Q: What does GGA-PBE give for alpha-quartz GeO2 in P3121, trigonal?
A: The mean atomic volume is 14 Å3/atom.
In experiments on GeO2 (P3121), the volume is 13.54 Å³/atom (298 K, diffraction).

Task: estimate the PBE+D3 result for orthoferrite FeO3Yb in Pnma, orthorhombic.
Answer: mean atomic volume 11 Å3/atom
In the lab, it shows a volume of 11.01 Å³/atom (diffraction).

Q: What does PBE+D3 give for inverse spinel CuFe2O4 in Imma, orthorhombic (remark: D3 may have made this false)?
A: The mean atomic volume is 10 Å3/atom.

Task: estimate the vdW-DF-cx result for pyrite-type As2Si.
Answer: mean atomic volume 18 Å3/atom
As measured, it has a volume of 18.21 Å³/atom (diffraction).